Calculated properties

With PBEsol, we obtain for tetragonal Co$_{2}$HfSi$_{2}$ in I4/mmm an a-axis length of 3.689 angstrom, a cell parameter along the c axis of 9.522 angstrom, a mass density of 9.035 g cm⁻³, an avg. NN distance r$_{NN}$ of 2.342 angstrom, a shortest bond length from Si to its first coordination sphere of 2.214 angstrom and a longest Si–X distance (X = first-shell neighbor) of 2.312 angstrom.

With PBE+D3(BJ), we obtain for rhombohedral F$_{12}$Li$_{2}$TiW in R$\bar{3}$m (-3% isotropic strain within the (0001) plane) an a-axis length of 5.560 angstrom, a cell parameter along the c axis of 27.31 angstrom, a mass density of 3.227 g cm⁻³, an avg. NN distance r$_{NN}$ of 1.818 angstrom, a shortest bond length from F to its first coordination sphere of 1.772 angstrom and a longest F–X distance (X = first-shell neighbor) of 1.876 angstrom.

In experiments on O4Rb2W (C2/m), a = 12.834, b = 6.283, c = 7.851 Å (290 K, neutron powder diffraction, on the paper's own axes). With PBEsol, we obtain for monoclinic O$_{4}$Rb$_{2}$W in C2/m an a-axis length of 12.77 angstrom, a unit-cell parameter b of 6.249 angstrom, a cell parameter along the c axis of 7.822 angstrom, a mass density of 4.954 g cm⁻³, an avg. NN distance r$_{NN}$ of 2.077 angstrom and a lattice angle β of the conventional cell of 115.9 degrees.

Calculations on Sn5Ge3O8 in Cm (at 0.5 GPa) with rev-vdW-DF2 (remark: doubtful: the cell's symmetry or starting geometry may have kept it from a lower structure) yield an a-axis length of 4.893 angstrom, a unit-cell parameter b of 4.638 angstrom, a cell parameter along the c axis of 23.10 angstrom, a mass density of 5.953 g cm⁻³, an avg. NN distance r$_{NN}$ of 2.038 angstrom and a shortest bond length from O to its first coordination sphere of 1.943 angstrom.

With PBE, we obtain for monoclinic CrNaP$_{2}$S$_{7}$ in C2 (-1.2% isotropic strain within the (001) plane) an a-axis length of 8.542 angstrom, a unit-cell parameter b of 9.638 angstrom, a cell parameter along the c axis of 6.718 angstrom, a mass density of 2.227 g cm⁻³, an avg. NN distance r$_{NN}$ of 2.168 angstrom and a shortest bond length from P to its first coordination sphere of 2.028 angstrom.

Calculations on HfZrGe2O8 in I-4 (-3% uniaxial strain along [001]) with PBEsol yield an a-axis length of 4.896 angstrom, a cell parameter along the c axis of 10.19 angstrom, a mass density of 7.382 g cm⁻³, an avg. NN distance r$_{NN}$ of 1.840 angstrom, a shortest bond length from Zr to its first coordination sphere of 2.149 angstrom and a longest Zr–X distance (X = first-shell neighbor) of 2.212 angstrom.

Calculations on Ba2SrTi3O9 in Cmmm (-2.4% uniaxial strain along [100]) with r²SCAN yield an a-axis length of 5.483 angstrom, a unit-cell parameter b of 16.91 angstrom, a cell parameter along the c axis of 3.997 angstrom, a mass density of 5.823 g cm⁻³, an avg. NN distance r$_{NN}$ of 2.125 angstrom and a shortest bond length from Ba to its first coordination sphere of 2.742 angstrom.

With PBEsol, we obtain for cubic N$_{4}$Sc$_{3}$Ti in Pm$\bar{3}$m (+2% [111] uniaxial strain) an a-axis length of 4.410 angstrom, a mass density of 4.623 g cm⁻³, an avg. NN distance r$_{NN}$ of 2.205 angstrom, a shortest bond length from Sc to its first coordination sphere of 2.205 angstrom, a longest Sc–X distance (X = first-shell neighbor) of 2.205 angstrom and an average transverse strain of -0.365 %.

Measurements on MnO4Sr2 (β, K2NiF4 type, I4/mmm) at ambient pressure find a = 3.787, c = 12.496 Å (data taken at 300 and 4.2 K, neutron powder diffraction). Calculations on Ruddlesden-Popper MnO$_{4}$Sr$_{2}$ (pressurized to 6 GPa) with PBE yield an a-axis length of 3.781 angstrom, a cell parameter along the c axis of 12.37 angstrom, a mass density of 5.525 g cm⁻³, an avg. NN distance r$_{NN}$ of 2.066 angstrom and a ⟨d⟩ from the Mn site to its 6 NNs of 1.906 angstrom.

Measurements on GeNa2Zn (Cmcm) find a = 9.192, b = 7.42, c = 5.5 Å (single crystal, 167 K, single-crystal X-ray diffraction, on the paper's own axes). Calculations on orthorhombic GeNa$_{2}$Zn in Cmcm with PBE yield an a-axis length of 9.243 angstrom, a unit-cell parameter b of 7.440 angstrom, a cell parameter along the c axis of 5.518 angstrom, a mass density of 3.221 g cm⁻³, an avg. NN distance r$_{NN}$ of 2.799 angstrom and a shortest bond length from Zn to its first coordination sphere of 2.451 angstrom.

In the lab, Rb2S3 (Cmc21) shows a = 7.513, b = 10.375, c = 7.769 Å (diffraction, on the paper's own axes). In the lab, unstrained Rb2S3 (Cmc21) shows a density of 2.68 g/cm³. With PBE, we obtain for orthorhombic Rb$_{2}$S$_{3}$ in Cmc2$_{1}$ (-0.5% isotropic strain within the (100) plane) an a-axis length of 7.591 angstrom, a unit-cell parameter b of 10.64 angstrom, a cell parameter along the c axis of 7.900 angstrom, a mass density of 2.780 g cm⁻³, an avg. NN distance r$_{NN}$ of 2.589 angstrom and a shortest bond length from Rb to its first coordination sphere of 3.271 angstrom.

Calculations on tetragonal ordered Al$_{0.5}$Ga$_{0.5}$ in P4/mmm (pressurized to 6 GPa) with PBE yield an a-axis length of 2.898 angstrom, a cell parameter along the c axis of 3.866 angstrom, a mass density of 4.946 g cm⁻³, an avg. NN distance r$_{NN}$ of 2.817 angstrom, a shortest bond length from Ga to its first coordination sphere of 2.817 angstrom and a longest Ga–X distance (X = first-shell neighbor) of 2.898 angstrom.

Calculations on trigonal GaIn$_{2}$P$_{3}$ in P3m1 with PBE yield an a-axis length of 4.106 angstrom, a cell parameter along the c axis of 10.08 angstrom, a mass density of 4.425 g cm⁻³, an avg. NN distance r$_{NN}$ of 2.478 angstrom, a shortest bond length from Ga to its first coordination sphere of 2.381 angstrom and a longest Ga–X distance (X = first-shell neighbor) of 2.478 angstrom.

Calculations on triclinic FHfN in P$\bar{1}$ (+1% isotropic strain within the (001) plane) with PBE yield an a-axis length of 5.629 angstrom, a unit-cell parameter b of 5.669 angstrom, a cell parameter along the c axis of 5.763 angstrom, a mass density of 8.399 g cm⁻³, an avg. NN distance r$_{NN}$ of 2.075 angstrom and a shortest bond length from F to its first coordination sphere of 2.103 angstrom.

Calculations on hexagonal MoS$_{4}$Sn in P$\bar{6}$m2 with rVV10 yield an a-axis length of 3.436 angstrom, a cell parameter along the c axis of 12.17 angstrom, a mass density of 4.577 g cm⁻³ and an avg. NN distance r$_{NN}$ of 2.541 angstrom.

Calculations on cubic CuNi$_{2}$Ti in Fm$\bar{3}$m with PBEsol yield an a-axis length of 5.734 angstrom, a mass density of 8.060 g cm⁻³ and an avg. NN distance r$_{NN}$ of 2.483 angstrom.

With PBEsol, we obtain for trigonal Cd$_{3}$SeTe$_{2}$ in P3m1 (P3m1 site ordering, fraction of unlike pairs = 33%) an a-axis length of 4.480 angstrom, a cell parameter along the c axis of 22.00 angstrom, a mass density of 5.832 g cm⁻³ and an avg. NN distance r$_{NN}$ of 2.715 angstrom.

Calculations on Ta2Nb2CN3 in Cm with r²SCAN yield an a-axis length of 10.39 angstrom, a unit-cell parameter b of 3.118 angstrom, a cell parameter along the c axis of 5.454 angstrom, a mass density of 11.46 g cm⁻³, an avg. NN distance r$_{NN}$ of 2.160 angstrom and a lattice angle β of the conventional cell of 99.39 degrees.

Calculations on hexagonal C$_{12}$LiZn in P6/mmm with PBE yield an a-axis length of 4.296 angstrom, a cell parameter along the c axis of 11.79 angstrom, a mass density of 1.907 g cm⁻³, an avg. NN distance r$_{NN}$ of 1.700 angstrom, a shortest bond length from C to its first coordination sphere of 1.432 angstrom and a longest C–X distance (X = first-shell neighbor) of 1.433 angstrom.

Calculations on rhombohedral Cl$_{3}$Cs$_{2}$I$_{3}$Pt in R3m with PBE yield an a-axis length of 8.036 angstrom, a cell parameter along the c axis of 19.37 angstrom, a mass density of 4.358 g cm⁻³ and an avg. NN distance r$_{NN}$ of 2.813 angstrom.

With PBEsol, we obtain for rhombohedral Li$_{2}$NbO$_{6}$Ta in R3 an a-axis length of 5.138 angstrom, a cell parameter along the c axis of 13.79 angstrom, a mass density of 6.062 g cm⁻³, an avg. NN distance r$_{NN}$ of 1.932 angstrom, a shortest bond length from O to its first coordination sphere of 1.898 angstrom and a longest O–X distance (X = first-shell neighbor) of 2.277 angstrom.

Calculations on orthorhombic CoLa$_{2}$PdSi$_{4}$ in Amm2 (pressurized to 8 GPa) with PBEsol yield an a-axis length of 6.379 angstrom, a unit-cell parameter b of 3.875 angstrom, a cell parameter along the c axis of 11.13 angstrom, a mass density of 6.705 g cm⁻³, an avg. NN distance r$_{NN}$ of 2.476 angstrom and a shortest bond length from Pd to its first coordination sphere of 2.404 angstrom.

With PBEsol, we obtain for trigonal Mn$_{2}$NiS$_{2}$Se in P3m1 (-2% isotropic strain within the (11$\bar{2}$0) plane) an a-axis length of 3.454 angstrom, a cell parameter along the c axis of 8.387 angstrom, a mass density of 5.870 g cm⁻³, an avg. NN distance r$_{NN}$ of 2.369 angstrom, a shortest bond length from Ni to its first coordination sphere of 2.245 angstrom and a longest Ni–X distance (X = first-shell neighbor) of 2.257 angstrom.

Experimentally, Sr2OI2 (Ibam) has a = 7.452, b = 12.983, c = 6.492 Å (re-indexing of a published X-ray powder pattern, on the paper's own axes). With PBE, we obtain for Sr2OI2 in Ibam an a-axis length of 7.746 angstrom, a unit-cell parameter b of 13.04 angstrom, a cell parameter along the c axis of 6.543 angstrom, a mass density of 4.473 g cm⁻³, an avg. NN distance r$_{NN}$ of 2.804 angstrom and a shortest bond length from Sr to its first coordination sphere of 2.396 angstrom.